DFT results

At the r²SCAN level, magnesium sulphide (Cm) shows a mean atomic volume of 22.6 Å^3/atom. As measured, MgS (Fm-3m) has a volume of 17.61 Å³/atom (diffraction).

According to PBEsol, Sr4Sn2SbP3 (Cm) has a mean atomic volume of 28.4 Å^3/atom.

According to r2SCAN+rVV10, LaZnNiGe2 (I-4m2) has a mean atomic volume of 18.0 Å^3/atom.

According to r2SCAN+SOC, Sc2InS (R3m) has a mean atomic volume of 21.0 Å^3/atom.

At the PET-MAD-S 1.6 (machine-learned potential) level, In3Al2P4As (Imm2) shows a mean atomic volume of 24.0 Å^3/atom.

At the r²SCAN level, cubic LAO (Pm-3m) shows a mean atomic volume of 10.8 Å^3/atom. Experimentally, it has a volume of 11.08 Å³/atom (diffraction).

At the r²SCAN level, In3VO4 (Imm2) shows a mean atomic volume of 18.5 Å^3/atom.

At the PBEsol level, SnPb3F12 (P4/mmm) shows a mean atomic volume of 21.9 Å^3/atom.

According to PBEsol, VCr3Al5 (Imm2) has a mean atomic volume of 13.7 Å^3/atom.

According to SevenNet-l3i5 (machine-learned potential), Na2AgAuPb2Se4 (P-1) has a mean atomic volume of 28.7 Å^3/atom.

At the PBEsol level, InAlBSb3 (Imm2) shows a mean atomic volume of 26.7 Å^3/atom.

According to PBEsol, Au3Ag2 (P4/m) has a mean atomic volume of 16.8 Å^3/atom.

According to r²SCAN, Pd3AgCu4In4 (P3m1) has a mean atomic volume of 16.0 Å^3/atom.

According to HSE06, CsThS2F (P21/m) has a mean atomic volume of 32.0 Å^3/atom.

According to PBEsol, FrCsH2O2 (Cm) has a mean atomic volume of 18.1 Å^3/atom.

According to r2SCAN+rVV10, cobalt trichloride (P-31m) has a mean atomic volume of 20.3 Å^3/atom.

At the MACE-MPA-0 (machine-learned potential) level, corundum-type titanium sesquioxide shows a mean atomic volume of 10.6 Å^3/atom. When it is measured, the volume is 10.44 Å³/atom (diffraction).

According to PBEsol, Y2HfP3 (C2/m) has a mean atomic volume of 20.2 Å^3/atom.

According to rVV10, Co3NiPt4Se16 (P1) has a mean atomic volume of 20.2 Å^3/atom.

At the r²SCAN level, Ag4Sn (I4/m) shows a mean atomic volume of 18.5 Å^3/atom.

According to PBEsol, In5CP3N (Cm) has a mean atomic volume of 17.7 Å^3/atom.

At the MACE-MPA-0 (machine-learned potential) level, SrPd3Ga (P4/nmm) shows a mean atomic volume of 20.4 Å^3/atom.

At the rev-vdW-DF2 level, Mo2O2I7Cl (P1) shows a mean atomic volume of 29.3 Å^3/atom.

According to r2SCAN+D3(BJ), La4PbGeI4 (C2/m) has a mean atomic volume of 39.1 Å^3/atom.

At the r²SCAN level, Ba4Sn3GeO12 (P1) shows a mean atomic volume of 18.2 Å^3/atom.

According to PET-MAD-S 1.6 (machine-learned potential), Mo3Al4 (I4/mmm) has a mean atomic volume of 15.2 Å^3/atom.

At the BEEF-vdW level, ZrTi5N (Cm) shows a mean atomic volume of 16.3 Å^3/atom.

According to r²SCAN, FrSeO2F (P21/m) (remark: doubtful: the cell isn't fully relaxed) has a mean atomic volume of 24.2 Å^3/atom.

According to PBEsol, Rh4Cu (R-3m) has a mean atomic volume of 13.2 Å^3/atom.

At the PBEsol level, Cd3HgSe4 (Pmc21) shows a mean atomic volume of 28.3 Å^3/atom.

At the rVV10 level, Ta2CSeS (P2/m) shows a mean atomic volume of 17.2 Å^3/atom.

According to PET-OMAD-S (machine-learned potential), LuLi3Ag2 (C2/m) has a mean atomic volume of 18.5 Å^3/atom.